Volume: theory against experiment

C10H10N4 (P21212). Calculations give 8.72 Å³/atom with r2SCAN+rVV10. Experiment gives 9.58 Å³/atom (300 K, diffraction).

ErPt3Al5 (Pnma). Calculations give 16.86 Å³/atom with r²SCAN. Experiment gives 16.74 Å³/atom (293 K, diffraction).

CrF2 (P21/c). Calculations give 13.78 Å³/atom with PBE, 13.38 Å³/atom with HSE06 and 11.98 Å³/atom with LDA. Experiment gives 12.96 Å³/atom (diffraction).

K2PtI6 (P4/mnc). Calculations give 36.31 Å³/atom with PBEsol, 38.92 Å³/atom with r²SCAN and 33.13 Å³/atom with LDA. Experiment gives 37.90 Å³/atom (diffraction).